DFT results

LDA run on β′-molybdenum trioxide (P2_1/c), phosphorus substituting for molybdenum (4-fold site), sublattice concentration 1/8 finished: total magnetization of the cell = 1 μ_B, highest spin moment of any atom = 0.429 μ_B
PBEsol+U run on Li2PbMnCl6 (R-3) finished: magnetic moment per atom = 0.50 Bohr magnetons per atom
PBEsol run on orthorhombic SnNi2As (Pmmn), germanium substituting for tin, sublattice concentration 1/8 finished: substitutional energy = 0.17 eV
WC run on monoclinic In3Au8La3 (C2/m), neutral missing gold atom (6-fold site), 28-atom cell, μi = μi(pure element) (remark: doubtful: it includes the strain energy of another functional's geometry) finished: ΔEf = 1.00 eV
r2SCAN run on tetragonal GaPt8 (I4/mmm), silver substituting for platinum (next to 2 Ga and 10 Pt), sublattice concentration 1/24 finished: lattice parameter along the a axis = 8.329 Å, unit-cell parameter c = 3.937 Å, ⟨dNN⟩ (dopant site, 12-fold coordination) = 2.780 Å, change in cell volume per atom = 0.343 %
r2SCAN run on rhombohedral CuBa (R-3m), neutral oxygen at an interstitial site, 28-atom supercell (remark: doubtful: the average over energy may be far from the value at the Fermi level itself, and can even change the other way) finished: density of states within about 0.4 eV of the Fermi energy = 0.696 states/eV per atom
r2SCAN run on tetragonal Cr5W4 (I4/mmm), neutral oxygen at an interstitial site, 27-atom supercell finished: density of states within about 0.4 eV of the Fermi energy = 0.670 states/eV per atom
PBEsol+SOC run on tetragonal NdTe2 (neodymium ditelluride) (P4/nmm) (remark: doubtful) finished: density of states within about 0.4 eV of the Fermi energy = 1.885 states/eV per atom
mTASK run on scheelite scandium vanadate, tantalum substituting for vanadium, sublattice concentration 1/8 finished: computed widest DOS gap near the Fermi level EF = 3.344 eV, computed electronic gap between occupied and empty levels = 3.344 eV [measured: undoped ScVO4 (I41/amd): optical gap = 3.49 eV (77 K, lowest band of the luminescence excitation spectrum)]
TM run on cubic AlTi7 (Fm-3m) finished: density of states within about 0.4 eV of the Fermi energy = 1.461 states/eV per atom
HSE06 run on monoclinic Al2InN3 (Cc), (010) face, 4.9-Å-thick slab finished: electron affinity = 3.51 eV
r2SCAN+SOC run on tetragonal Al12Ga3Zn (P4/mmm), neutral missing aluminum atom (site 4 of 5), 32-atom cell, μi = μi(pure element) (remark: doubtful) finished: ΔEf = 0.25 eV